1. AlB2-type YSi2: GGA-PBEsol lattice constant a 4.070 Å, lattice constant c 3.889 Å, density 4.319 g/cm³, mean distance to the nearest neighbour 2.583 Å, shortest distance from Y to its first shell of neighbours 3.050 Å, longest distance from Y to its first shell of neighbours 3.050 Å; vs experiment: a = 3.83, c = 4.14 Å (diffraction), density = 4.265 g/cm³ (hexagonal, X-ray)
2. ordered W0.25Mo0.75 [R-3m], ε_[1-100] = -2.4%, uniaxial: GGA-PBE lattice constant a 8.812 Å, lattice constant c 2.772 Å, density 12.42 g/cm³, mean distance to the nearest neighbour 2.686 Å, shortest distance from W to its first shell of neighbours 2.686 Å, longest distance from W to its first shell of neighbours 2.772 Å